{"formula": "antiferroelectric KCN", "xc": "r2SCAN+D4", "lattice constant a [Å]": 4.181, "lattice parameter b [Å]": 6.074, "length of lattice vector c [Å]": 5.310, "measured": "a = 4.2 Å (neutron diffraction, on the paper's own axes)"}